Computed values

Calculations on Co2In3 in P-3m1 with LDA yield an E_form of 0.04 eV/atom.
Calculations on CGe5Si2 in P3m1 with SCAN (remark: doubtful: it includes the strain energy of another functional's geometry) yield an E_form of 0.34 eV/atom.
Calculations on LaCoRh in Imma with HISS (remark: not the ground state) yield a calculated energy gap of 0.00 eV.
With DD-RSH-CAM, we obtain for In4P3As in P3m1 (+2.4% uniaxial strain along [0001], other dimensions held) a calculated minimum direct band gap of 0.802 eV.
With TM, we obtain for V4N2PAs in P-6m2 a V/N of 11.2 Å^3/atom.
Calculations on Er3InO in Pm-3m (in the unit cell of Sc3InO) with HSE06 yield a calculated energy gap of 0.00 eV.
Calculations on beta-SrGeP2O8 with r2SCAN yield an E_form of -2.55 eV/atom.
Calculations on VMoC2 in R3m with HSE06 yield a Debye temperature ΘD from the average sound velocity of 865.0 K.
With PBEsol, we obtain for HfO2 in Pca21 (+2.4% shear strain between [100] and [010]) a static dielectric constant ε0 of 22.4. Measurements on HfO2 (orthorhombic ferroelectric, Pca21) find a static permittivity of 30 (approximate value, polycrystalline film).
With r2SCAN, we obtain for Ga3PO7 in R3m (remark: without LO-TO splitting) a highest Γ-point phonon frequency of 1137 1/cm.
Calculations on GeO2 in Pa-3 with r2SCAN yield a mean clamped-ion dielectric constant of 4.867, a long-wavelength refractive index n∞ averaged over polarisation directions of 2.206 and a birefringence (ne − no) of 0.000. Experimentally, GeO2 (P42/mnm) has an electronic permittivity of 4.1 (in the basal plane). Experimentally, GeO2 (amorphous) has a refractive index of 1.6. Experimentally, GeO2 (hexagonal, P3121) has a size of the birefringence of 0.04.
With HSE06, we obtain for LuInOSe2 in P4/nmm (remark: without LO-TO splitting) a highest Γ-point phonon frequency of 512 1/cm.
With HSE06, we obtain for open-framework Si (Si24) in Cmcm a V/N of 21.6 Å^3/atom. In experiments on Si (Fd-3m), the volume is 20.02 Å³/atom (298 K, diffraction).
Calculations on FeCo2Mg4 in I4/mmm with MACE-MPA-0 (machine-learned potential) yield an incompressibility of 66 GPa.
With TASK, we obtain for AuBiW2O8 in I-4 an electron band mass of 1.07 m_0.
Calculations on BaAl2Si2 in I4/mmm with PBEsol yield a (ρλ)_c of 19.67 10⁻¹⁶ Ω m².